DFT results

Crystal & Symmetry & System & Functional & Remark & Result & experimental value \\
\hline
Y3LuGa4 & Cm & - & SG4 & - & DOS within ~0.4 eV of E$_{F}$ 0.786 states/eV per atom & - \\
orthorhombic CaO$_{2}$ & No. 33 & - & DFT-PBEsol & - & ε$_{s}$ 9.6 & - \\
MnFeB2 & Amm2 & - & DFT-PBEsol & - & V/N 7.9 Å3/atom & - \\
orthorhombic Zn$_{3}$Hg$_{3}$SeTe$_{5}$ & No. 25 & - & PBE0 & - & calculated E$_{g}$^dir 1.396 eV & - \\
monoclinic SrCaP & No. 10 & - & rVV10 & - & V/N 37.8 Å3/atom & - \\
monoclinic HfO$_{2}$ & - & under 4 GPa & vdW-DF2 & - & calculated E$_{g}$^dir 4.098 eV & HfO2 (monoclinic, P21/c) at ambient pressure: smallest direct gap 5.61 eV (powder, 300 K, diffuse reflectance) \\
Sc3InN4 & Cmmm & - & PET-OMAD-S (machine-learned potential) & - & lattice thermal conductivity at 300 K, averaged over x, y and z 12.60 W m-1 K-1; orientation-averaged phonon thermal conductivity at 300 K for isotopically pure material 12.61 W m-1 K-1 & - \\
YbNi2Si2 & I4/mmm & - & DFT (r2SCAN) & doubtful: two programs disagree under PBEsol & DOS within ~0.2 eV of E$_{F}$ 1.329 states/eV per atom & - \\